When 3C-SiC (space group F4̄3m) is calculated with GW (G₀W₀@r2SCAN), the computed bandgap is 2.6 eV. Experiment gives SiC (F-43m) a band gap of 2.39 eV (3C).
When Eu₃Bi₂S₄F₄ (space group I4/mmm) is calculated with r2SCAN+rVV10, the computed bandgap is 0.0 eV.
When CaPb₃Te₄ (space group Pm3̄m) is calculated with HSE06, the computed bandgap is 1.2 eV.
We ran r²SCAN on NaSn₃Se₆ (space group P2₁/m) and found that its computed bandgap is 0.0 eV.
We ran DD-r2SCANH with spin-orbit coupling on monoclinic ZnWO₄ and found that its computed bandgap is 5.0 eV.
We ran r2SCAN+U on CaMnP2O7 (space group P-1) and found that its computed bandgap is 4.8 eV.
When KAl(SO4)2 (space group P-3m1) is calculated with HSE06, the computed bandgap is 7.8 eV.
We ran r²SCAN on TbNiGe (space group Pnma) (remark: 4f levels left out) and found that its computed bandgap is 0.0 eV.
When Cu2CdGeTeSe3 (space group Cm) is calculated with r²SCAN, the computed bandgap is 0.1 eV.
When Ba₂InO (space group Cmcm) is calculated with HSE06, the computed bandgap is 0.0 eV.
We ran evGW0 on Bi₁₄MoO₂₄ (space group P1) and found that its computed bandgap is 4.2 eV.
When Bi₃AlO₆ (space group Cmc2₁) is calculated with HSE06, the computed bandgap is 3.9 eV.
We ran HSE06 on Ag₂GaBSe₄ (space group I4̄) and found that its computed bandgap is 2.0 eV.
When Er3Cu3Sb4 (space group I-43d) is calculated with HSE06+D3 (remark: 4f levels left out), the computed bandgap is 0.6 eV.
We ran r2SCAN+rVV10 on Ag₂CdSnSe₃S (space group Cm) and found that its computed bandgap is 0.2 eV.
When Zr4InC2Sb (space group P-6m2) is calculated with r²SCAN, the computed bandgap is 0.0 eV.
When Ga₄GeSb₂Se (space group I4̄) is calculated with HSE06, the computed bandgap is 0.8 eV.
When LuScTa2O8 (space group P2) is calculated with HSE06, the computed bandgap is 5.9 eV.
We ran r²SCAN on Tc₃Al₂Si₄ (space group C2) and found that its computed bandgap is 0.0 eV.
When MgP₂ (space group Pna2₁) is calculated with HSEsol, the computed bandgap is 1.9 eV.
When Sn₂Te₃ (space group Pnma) is calculated with HSE06, the computed bandgap is 0.1 eV.
When Ge5Se6 (space group C2/m) is calculated with HSE06, the computed bandgap is 0.0 eV.
We ran PBE0 on Sr₃Cu₂Sc₂O₅S₂ (space group I4/mmm) and found that its computed bandgap is 3.8 eV. Experimentally, it has a band gap of 3.3 eV (polycrystal, 295 K, diffuse reflectance).
When RbClF (space group I4/mmm) is calculated with PBE0, the computed bandgap is 5.5 eV.
When Gd₈Nb₇O₂₈(PO₄) (space group C2) is calculated with r²SCAN, the computed bandgap is 4.2 eV.
When RhSbS (space group P2₁3) is calculated with r2SCAN+rVV10, the computed bandgap is 1.1 eV.
We ran HSE06 on Ge4Se3S (space group Pmn21) and found that its computed bandgap is 1.1 eV. As measured, GeS0.25Se0.75 (alloy, Pnma) has a band gap of 1.27 eV (nanostructure, diffuse reflectance).
We ran HSE06 on C₅H₄O₂N₄ (space group P1̄) and found that its computed bandgap is 3.2 eV.
When LiTaSiO₅ (space group P2₁/c) is calculated with HSE06, the computed bandgap is 5.5 eV.
We ran r²SCAN on Ru₂WSi (space group P4/mmm) and found that its computed bandgap is 0.0 eV.
When ZnAlSbTe (space group R3m) is calculated with DD-RSH-CAM with spin-orbit coupling, the computed bandgap is 2.0 eV.
We ran r²SCAN on InNb₃O₉ (space group P2₁) and found that its computed bandgap is 2.9 eV.